First-principles data

Q: What does hybrid DFT (HSE06) give for BaPbO3 [R-3]?
A: The calculated E_gap is 2.84 eV.

Task: estimate the DFT (LDA) result for ordered VW0.5Mo0.5 [Fm-3m] (3 GPa).
Answer: lowest Γ-point phonon frequency excluding acoustic modes (imaginary reported as negative) 202.4 cm⁻¹

Task: estimate the r2SCAN+D3(BJ) result for Ti3SeS5 [R3] (remark: without LO-TO splitting).
Answer: ω_max(Γ) 373 cm⁻¹

Task: estimate the PET-OMAD-S (machine-learned potential) result for Al3PAsSb [P3m1] (remark: without LO-TO splitting).
Answer: ω_max(Γ) 415 cm⁻¹

Q: What does r2SCAN+D3(BJ) give for Fr2AgAuS2 [C2/m]?
A: The highest Γ-point phonon frequency of the simulation cell is 327.2 cm⁻¹ and the energy relative to the composition-weighted average of FrAgS and FrAuS in their Cmcm forms is -1.771 meV atom⁻¹.

Q: What does DFT (r2SCAN) give for AlB2-type ZrB2 ((10-10)-plane biaxial strain: +1%) (remark: without LO-TO splitting)?
A: The ω_max(Γ) is 776 cm⁻¹.

Task: estimate the DFT-PBEsol result for La3Al [Pm-3m].
Answer: mean atomic volume 29.2 Å^3/atom

Q: What does DFT-PBEsol give for α-quartz GeO2 [P3121] (+2.25% shear strain between [1-100] and [11-20]) (remark: without LO-TO splitting)?
A: The ω_max(Γ) is 903 cm⁻¹.
Experiment gives unstrained GeO2 (P3121) a highest zone-centre phonon of 960 cm⁻¹ (Raman).

Q: What does OFR2 give for Ta2PdSb3 [P-4m2] (at the lattice parameters of Zr2PdSb3)?
A: The electronic DOS in a window of about ±0.2 eV centered on the Fermi energy is 0.741 states/eV per atom.

Task: estimate the WC result for V6Mo3Al2Zn [Immm].
Answer: electronic DOS in a window of about ±0.4 eV centered on the Fermi energy 1.058 states/eV per atom

Task: estimate the DFT (r2SCAN) result for CsBiIn2Br6 [R3] (remark: without LO-TO splitting).
Answer: ω_max(Γ) 147 cm⁻¹

Q: What does hybrid DFT (HSE06) give for AgAuIn2 [P-3m1]?
A: The heat of formation is -0.12 eV/atom.

Task: estimate the MACE-MPA-0 (machine-learned potential) result for Sn3Pb5O12 [P1].
Answer: polycrystalline transverse sound velocity 2.046 km s⁻¹ and Debye temperature ΘD from the average sound velocity 271.7 K

Q: What does MACE-MPA-0 (machine-learned potential) give for MgCrO2 [P4/mmm] (remark: not the ground state)?
A: The elastic stiffness constant C11 is 211.3 GPa, the elastic stiffness constant C12 is 52.16 GPa, the elastic stiffness constant C13 is 123.3 GPa, the elastic stiffness constant C33 is 243.4 GPa and the elastic stiffness constant C44 is 86.17 GPa.

Task: estimate the DFT (LDA) result for MgTi2Sn [P4/mmm].
Answer: electronic DOS in a window of about ±0.2 eV centered on the Fermi energy 1.062 states/eV per atom and Fermi-surface average of vF 2.939 10⁵ m/s

Task: estimate the DFT-PBEsol result for Mo3Ir [Pm-3n] (uniaxial strain ∥ [111]: +1%).
Answer: electronic DOS in a window of about ±0.2 eV centered on the Fermi energy 1.113 states/eV per atom, E_strain 1.255 meV atom⁻¹ and σ (uniaxial, tension positive) 2.576 GPa

Task: estimate the DFT-PBEsol result for Sn2AsS [R-3m] (uniaxial strain ∥ [11-20]: -1.2%).
Answer: lattice constant c 20.01 Å, crystallographic density Dx 6.152 g cm⁻³, nearest-neighbor distance averaged over all atoms 2.843 Å, shortest Sn–neighbor distance in the first coordination shell 2.837 Å, distance from tin to the furthest atom in its first coordination sphere 2.883 Å and mean transverse strain ε_trans 0.470 %

Q: What does GW (G0W0@r2SCAN) give for BeZn2CdS4 [P-42m]?
A: The calculated E_gap is 3.59 eV.

Task: estimate the DFT-PBEsol result for YAu2 [I4/mmm].
Answer: Debye temperature ΘD from the average sound velocity 220.3 K

Task: estimate the PET-OMAD-S (machine-learned potential) result for Al6P5As [P-4m2].
Answer: bulk modulus B 80 GPa

Q: What does HISS give for ordered W0.75Mo1.25Ta [Imm2]?
A: The electronic DOS in a window of about ±0.4 eV centered on the Fermi energy is 0.421 states/eV per atom.

Task: estimate the PET-OMat-S (machine-learned potential) result for Co2PdPt5 [I4/mmm].
Answer: Hill-averaged shear modulus GH 78.40 GPa, Young's modulus (Voigt–Reuss–Hill average) 209.1 GPa, highest Γ-point phonon frequency of the simulation cell 225.4 cm⁻¹, isotropic Poisson ratio (VRH) 0.333, longitudinal wave speed cL in a polycrystal 4.283 km s⁻¹ and polycrystalline transverse sound velocity 2.142 km s⁻¹

Q: What does PET-OMAD-S (machine-learned potential) give for LaRhAl5 [P4/mmm]?
A: The Hill-averaged shear modulus GH is 57.58 GPa, the Young's modulus (Voigt–Reuss–Hill average) is 142.0 GPa, the elastic stiffness constant C11 is 166.5 GPa, the elastic stiffness constant C12 is 43.24 GPa, the elastic stiffness constant C13 is 49.45 GPa and the elastic stiffness constant C33 is 180.9 GPa.

Task: estimate the DFT (r2SCAN) result for MgAg2SiS4 [I-42m] (1 GPa).
Answer: lattice constant a 5.440 Å, lattice constant c 11.55 Å, crystallographic density Dx 3.851 g cm⁻³, nearest-neighbor distance averaged over all atoms 2.274 Å, shortest S–neighbor distance in the first coordination shell 2.133 Å and distance from sulfur to the furthest atom in its first coordination sphere 2.133 Å

Task: estimate the DFT (r2SCAN) result for Cu2P [Fm-3m].
Answer: elastic stiffness constant C44 56.90 GPa, isotropic Poisson ratio (VRH) 0.332, longitudinal wave speed cL in a polycrystal 5.481 km s⁻¹, polycrystalline transverse sound velocity 2.749 km s⁻¹ and Debye temperature ΘD from the average sound velocity 385.9 K

Task: estimate the DFT-PBEsol result for ordered In0.5Ga0.5N [R3m] ((0001)-plane biaxial strain: -1%).
Answer: mean atomic volume 13.2 Å^3/atom

Task: estimate the r2SCAN+D3(BJ) result for AuGaSSe [R3m] (remark: without LO-TO splitting).
Answer: ω_max(Γ) 303 cm⁻¹

Task: estimate the DFT-PBEsol result for HfZn3 [Pm-3m].
Answer: electronic DOS in a window of about ±0.2 eV centered on the Fermi energy 0.594 states/eV per atom, Fermi-surface average of vF 4.925 10⁵ m/s, Hill-averaged shear modulus GH 49.57 GPa, Young's modulus (Voigt–Reuss–Hill average) 129.9 GPa, elastic stiffness constant C11 145.2 GPa and elastic stiffness constant C12 98.85 GPa

Q: What does CHGNet 0.3.0 (machine-learned potential) give for LiGaSeS [I212121] (remark: without LO-TO splitting)?
A: The ω_max(Γ) is 285 cm⁻¹.

Task: estimate the PET-OMAD-S (machine-learned potential) result for LaAgMgAl4 [P4/mmm] (remark: without LO-TO splitting).
Answer: ω_max(Γ) 290 cm⁻¹

Q: What does DFT (r2SCAN) give for Al2TeSe4 [I4/m]?
A: The mean atomic volume is 26.9 Å^3/atom.

Q: What does hybrid DFT (HSE06) give for CaAg2Se2 [P-3m1]?
A: The heat of formation is -0.99 eV/atom.